Simulation summary

When rhombohedral BaAl2ZrO6 [R32] is calculated with hybrid DFT (HSE06), the calculated lowest direct bandgap is 4.657 eV.
We ran B3PW91 on triclinic C18H22N2O4 [P-1] and found that its calculated lowest direct bandgap is 5.771 eV.
When trigonal Cd7HgSe7Te [P3m1] is calculated with MN12-SX, the calculated lowest direct bandgap is 0.626 eV.
When a nanosheet of Ge2Bi2S5 is calculated with evGW0@PBEsol, the calculated lowest direct bandgap is 1.132 eV.
We ran HSE12 on rock-salt burnt lime [Fm-3m] (-2.4% isotropic strain within the (110) plane) and found that its calculated lowest direct bandgap is 6.122 eV, its harmonic mean of the directional hole effective masses is 0.843 m0, its strain energy per atom is 13.13 meV per atom and its mean in-plane stress σ∥ (positive = tensile) is -6.579 GPa. In experiments on unstrained CaO (NaCl type, Fm-3m), the smallest direct gap is 6.88 eV (single crystal, 2 K, direct gap at X point).
We ran HSE06+D3 on perfluoronaphthalene (C10F8) (1 GPa) and found that its calculated lowest direct bandgap is 4.040 eV.
When trigonal TlSnSbBr6 [P312] (-3.6% biaxial (0001) strain at constant perpendicular cell length) is calculated with DD-r²SCANH, the calculated lowest direct bandgap is 3.068 eV.
We ran rVV10 on triclinic C14H16Cl2N2O6 [P-1] and found that its calculated lowest direct bandgap is 1.397 eV.
We ran hybrid DFT (HSE06) on Ca6SiGeO2 [P4/mmm] and found that its calculated lowest direct bandgap is 0.476 eV, its shear modulus (VRH average) is 55.18 GPa, its VRH-averaged elastic modulus E is 128.4 GPa, its C11 is 136.8 GPa, its C12 is 27.04 GPa and its C13 is 27.05 GPa. In experiments on Ca6SiGeO2 (alloy, Pnma), the band gap is 0.84 eV (diffuse reflectance).
We ran TPSSh on monoclinic Mg2PbZnTe4 [Pm] and found that its calculated lowest direct bandgap is 2.076 eV and its median optical excitation energy is 4.676 eV.
When chalcopyrite silver aluminum ditelluride (4.5 GPa) is calculated with DFT (LDA), the calculated lowest direct bandgap is 1.287 eV. Experiment gives AgAlTe2 (I-42d) at ambient pressure a band gap of 2.27 eV.
When Cu2CdSiSe2Te2 [C2] is calculated with hybrid DFT (HSE06), the calculated lowest direct bandgap is 1.324 eV and the median optical excitation energy is 4.803 eV.
We ran DSH on rhombohedral TiSHBr [R3m] (with the lattice vectors of TiSHCl) and found that its calculated lowest direct bandgap is 2.565 eV and its median optical excitation energy is 5.546 eV.
We ran HSE06+D3 on monoclinic C6H3Cl3 [C2/c] (-2.4% isotropic strain within the (001) plane) and found that its calculated lowest direct bandgap is 4.882 eV, its strain energy per atom is 0.765 meV per atom and its mean in-plane stress σ∥ (positive = tensile) is -0.374 GPa.
We ran DFT (LDA) on 4H-stannic sulfide and found that its calculated lowest direct bandgap is 1.362 eV. Experiment gives SnS2 (P-3m1) a smallest direct gap of 2.88 eV (optical measurement).
We ran DFT (LDA) on rhombohedral H6SeSBr2 [R3m] (-1% isotropic strain within the (0001) plane) and found that its calculated lowest direct bandgap is 4.187 eV.
We ran r²SCANh on orthorhombic KCO2H [Cmcm] (-2% isotropic strain within the (100) plane) and found that its calculated lowest direct bandgap is 5.848 eV and its median optical excitation energy is 14.45 eV.
When monoclinic YLuCl2Br4 [C2] is calculated with HSE06+D3, the calculated lowest direct bandgap is 5.431 eV.
We ran PBEsol+D3(BJ) on trigonal NaK5P2 [P3m1] and found that its calculated lowest direct bandgap is 0.480 eV.
When IrN2 [P21/c] (+0.5% uniaxial strain along [010]) is calculated with DFT (PBEsol), the calculated lowest direct bandgap is 0.950 eV.
When tetragonal Ba2SnGeO6 [P4/mmm] is calculated with hybrid DFT (HSE06), the calculated lowest direct bandgap is 2.108 eV.
We ran optB88-vdW on 6H-carborundum (relaxed from P63mc polymorph 1) and found that its calculated lowest direct bandgap is 3.276 eV. Experiment gives SiC (3C, F-43m) a smallest direct gap of 6.0 eV (298 K).
When tetragonal KLiCrO4 [I-4] (-1% isotropic strain within the (001) plane) is calculated with HSE03, the calculated lowest direct bandgap is 4.369 eV and the harmonic mean of the directional hole effective masses is 5.332 m0.
We ran PBEsol+D3 on Zn8SeTe7 [R3m] and found that its calculated lowest direct bandgap is 0.934 eV.